Calculated properties

According to LDA, RuCo2Ga (space group #225) has a net magnetic moment μ of 0.9 μB/atom.
At the PBEsol level, Sn3Si4C3 (space group R3m) (+3% biaxial strain in the (0001) plane) shows an average volume per atom of 18 Å³ per atom.
According to r2SCAN+rVV10, γ-MoC (space group P-6m2) (-1% biaxial strain in the (0001) plane) has a density of states N(E) averaged over approximately EF ± 0.2 eV of 0.190 states/eV per atom, an average band velocity magnitude at EF of 5.943 10⁵ m/s, a strain-induced change in total energy of 5.326 meV/atom and an average in-plane stress (tensile positive) of -8.390 GPa.
At the HSE06 level, In2AlP3 (space group #36) shows a calculated energy gap of 2.3 eV.
At the LDA level, CuAsTe (space group #164) shows a lowest optical phonon frequency at Γ (imaginary shown as negative) of 37.93 1/cm.
At the AFQMC level, Li2TlAsO4 (space group #121) shows a cohesive energy of the solid of 4.180 eV atom⁻¹.
At the PET-OMat-S (machine-learned potential) level, fluorite calcium fluoride (+1.5% uniaxial strain parallel to [110]) shows a directionally averaged lattice thermal conductivity κL at 300 K of 6.539 W m⁻¹ K⁻¹ and a mean κ_lat of the monoisotopic crystal at T = 300 K of 6.560 W m⁻¹ K⁻¹. In the lab, unstrained CaF2 (cubic, Fm-3m) shows a thermal conductivity of 10 W/(m K).
According to PBEsol+DMFT, NbMoCN (space group #160) (at 5 GPa) has a largest local d moment surviving at long times in the paramagnet of 0.089 μ_B, a largest instantaneous d-shell moment m_inst of 1.731 μ_B and a quasiparticle mass enhancement 1/Z of 1.121.
At the optB88-vdW level, SnSbSe3 (space group #148) shows an average volume per atom of 29 Å³ per atom.
According to MACE-MPA-0 (machine-learned potential), LaPt2Al2B (space group P4/mmm) has an average volume per atom of 18 Å³ per atom.
According to r2SCAN, C15 TiCo2 (space group #227) ((110) in-plane biaxial strain of +3%) has an average volume per atom of 12 Å³ per atom. As measured, unstrained TiCo2 (Fd-3m) has a volume of 12.55 Å³/atom (diffraction).
According to HSE06, stannite Ag2CoSnS4 ((100) in-plane biaxial strain of +1.6%) has a c of 12.35 Å, a crystal density of 4.665 g cm⁻³, a mean nearest-neighbor separation of 2.416 Å, a smallest first-neighbour distance of sulfur of 2.352 Å, a longest S–neighbour distance in the first coordination sphere of 2.579 Å and an εzz (z normal to the (100) plane) of -2.339 %.